Computed values

At the HSE06 level, rhombohedral AgCdTiNbO<sub>6</sub> in R3 shows a high-frequency relative permittivity of 5.24, a wavenumber of the lowest optical phonon at the Γ point of 77 cm⁻¹ and a highest optical phonon frequency for q → 0 including the nonanalytic term of 861 cm⁻¹.
At the r²SCAN level, CaBeB2O5 in C2 shows a high-frequency relative permittivity of 2.84, a wavenumber of the lowest optical phonon at the Γ point of 157 cm⁻¹ and a highest optical phonon frequency for q → 0 including the nonanalytic term of 1556 cm⁻¹.
At the r²SCAN level, orthorhombic LaAl<sub>2</sub>N<sub>3</sub> in Cmc2<sub>1</sub> shows a high-frequency relative permittivity of 5.68, a wavenumber of the lowest optical phonon at the Γ point of 102 cm⁻¹, a highest optical phonon frequency for q → 0 including the nonanalytic term of 821 cm⁻¹ and a mean wavenumber of the polar vibrational modes of 178 cm⁻¹.
At the r²SCAN level, trigonal AlSnPO<sub>6</sub> in P312 shows a high-frequency relative permittivity of 3.70, a wavenumber of the lowest optical phonon at the Γ point of 219 cm⁻¹ and a highest optical phonon frequency for q → 0 including the nonanalytic term of 923 cm⁻¹.
According to HSE06, on the structure from r2SCAN+U, tetragonal NiNb<sub>2</sub>O<sub>6</sub> in P4<sub>2</sub>/n has a high-frequency relative permittivity of 5.07.
At the r²SCAN level, tetragonal LiI in I4/mmm shows a high-frequency relative permittivity of 3.71. In the lab, LiI (phase not stated) shows an electronic permittivity of 3.8 (from n squared).
At the HSEsol level, hexagonal CdSe shows a high-frequency relative permittivity of 6.13, a wavenumber of the lowest optical phonon at the Γ point of 36 cm⁻¹ and a highest optical phonon frequency for q → 0 including the nonanalytic term of 210 cm⁻¹. In experiments on it, the electronic permittivity is 5.8 (optical dielectric constant).
According to HSEsol, cubic LiBiS<sub>2</sub> in Fd-3m has a high-frequency relative permittivity of 8.70, a wavenumber of the lowest optical phonon at the Γ point of 41 cm⁻¹, a highest optical phonon frequency for q → 0 including the nonanalytic term of 318 cm⁻¹ and a mean wavenumber of the polar vibrational modes of 72 cm⁻¹.
According to r²SCAN, Ruddlesden-Popper Sr<sub>2</sub>TiO<sub>4</sub> has a high-frequency relative permittivity of 4.55, a wavenumber of the lowest optical phonon at the Γ point of 117 cm⁻¹, a highest optical phonon frequency for q → 0 including the nonanalytic term of 727 cm⁻¹, a lowest polar phonon frequency of 135 cm⁻¹ and a birefringence in the static limit of 4.62. In experiments on Sr2TiO4 (I4/mmm), the electronic permittivity is 4.5 (powder, infrared reflectivity fit).
According to HSE06, monoclinic CuAlAs<sub>4</sub> in Pc has a high-frequency relative permittivity of 10.76, a wavenumber of the lowest optical phonon at the Γ point of 60 cm⁻¹ and a highest optical phonon frequency for q → 0 including the nonanalytic term of 369 cm⁻¹.
According to r²SCAN, monoclinic Mg<sub>4</sub>BeSi<sub>10</sub>O<sub>25</sub> in P2/c has a high-frequency relative permittivity of 2.46, a wavenumber of the lowest optical phonon at the Γ point of 42 cm⁻¹ and a highest optical phonon frequency for q → 0 including the nonanalytic term of 1280 cm⁻¹.
According to HSE06, on the structure from r2SCAN+U, FeB2O4 in I-4 has a high-frequency relative permittivity of 3.34.
According to r2SCANh, orthorhombic NaAu<sub>3</sub>Ga<sub>2</sub>Al<sub>2</sub>S<sub>8</sub> in Pbam has a high-frequency relative permittivity of 5.11, a wavenumber of the lowest optical phonon at the Γ point of 10 cm⁻¹ and a highest optical phonon frequency for q → 0 including the nonanalytic term of 520 cm⁻¹.
According to r²SCAN, cubic Sr<sub>3</sub>CaO<sub>4</sub> in Pm-3m has a high-frequency relative permittivity of 3.53, a wavenumber of the lowest optical phonon at the Γ point of 87 cm⁻¹, a highest optical phonon frequency for q → 0 including the nonanalytic term of 495 cm⁻¹ and a mean wavenumber of the polar vibrational modes of 96 cm⁻¹.
According to r²SCAN, monoclinic Sc<sub>2</sub>Sn<sub>3</sub>Te<sub>6</sub> in C2/m has a high-frequency relative permittivity of 24.26.
According to r2SCANh, rhombohedral Cu<sub>3</sub>SiSe<sub>3</sub> in R-3 has a high-frequency relative permittivity of 7.01, a wavenumber of the lowest optical phonon at the Γ point of 35 cm⁻¹ and a highest optical phonon frequency for q → 0 including the nonanalytic term of 482 cm⁻¹.
At the HSE06 level, rhombohedral LiLuO<sub>2</sub> in R-3m shows a high-frequency relative permittivity of 3.50, a wavenumber of the lowest optical phonon at the Γ point of 43 cm⁻¹ and a highest optical phonon frequency for q → 0 including the nonanalytic term of 597 cm⁻¹.
According to HSEsol, tetragonal Cs<sub>2</sub>SnI<sub>2</sub>Cl<sub>4</sub> in I4/mmm has a high-frequency relative permittivity of 3.20, a wavenumber of the lowest optical phonon at the Γ point of 14 cm⁻¹ and a highest optical phonon frequency for q → 0 including the nonanalytic term of 313 cm⁻¹.
According to PBEsol+U, on the structure from r2SCAN, Pd1 S2 U1 in P21/c, no. 14 has a high-frequency relative permittivity of 17.43.
According to r²SCAN, triclinic W<sub>3</sub>Mo<sub>2</sub>Te<sub>6</sub>S<sub>4</sub> in P1 has a high-frequency relative permittivity of 12.07, a lowest optic-mode frequency ω<sub>opt</sub>,min of 78 cm⁻¹, a highest optical phonon frequency for q → 0 including the nonanalytic term of 397 cm⁻¹, a highest principal index of refraction of 3.93 and an average Born effective charge of Mo of -2.18 e.
According to r2SCANh, orthorhombic Rb<sub>4</sub>Hf<sub>4</sub>Ge<sub>3</sub>O<sub>16</sub> in Pba2 has a high-frequency relative permittivity of 2.50, a wavenumber of the lowest optical phonon at the Γ point of 20 cm⁻¹ and a highest optical phonon frequency for q → 0 including the nonanalytic term of 859 cm⁻¹.
According to HSE06, trigonal MgBe<sub>2</sub>Al<sub>2</sub>N<sub>4</sub> in P-3m1 has a high-frequency relative permittivity of 4.47, a wavenumber of the lowest optical phonon at the Γ point of 149 cm⁻¹ and a highest optical phonon frequency for q → 0 including the nonanalytic term of 1108 cm⁻¹.
At the B3LYP level, In3TaSe4 in I-43m shows a high-frequency relative permittivity of 6.72, a wavenumber of the lowest optical phonon at the Γ point of -18 cm⁻¹ and a highest optical phonon frequency for q → 0 including the nonanalytic term of 278 cm⁻¹.
At the r2SCANh level, triclinic HgZnSi<sub>2</sub>As<sub>3</sub>P in P1 shows a high-frequency relative permittivity of 11.27, a wavenumber of the lowest optical phonon at the Γ point of 55 cm⁻¹ and a highest optical phonon frequency for q → 0 including the nonanalytic term of 478 cm⁻¹.